Calculated properties

crystal & space group & system & theory & Gibbs free energy relative to the stable Pourbaix phases at 0 V and pH 7 [eV/atom] & atomic fraction lost to dissolution or gas evolution at pH 7 and 0 V (excluding O and H) [%] & volume ratio of oxygen-containing solid products to the parent phase at pH 7 and 0 V \\
\hline
B1 yttrium antimonide & - & pH: 7 & a Pourbaix diagram (r²SCAN+rVV10, with tabulated energies of ions and oxides) & 1.70 & 50 & 0.0 \\
W3Mo3Ge2Si10 & Cmmm & pH: 7 & a Pourbaix diagram (r²SCAN, with tabulated energies of ions and oxides) & 2.26 & 83 & 0.4 \\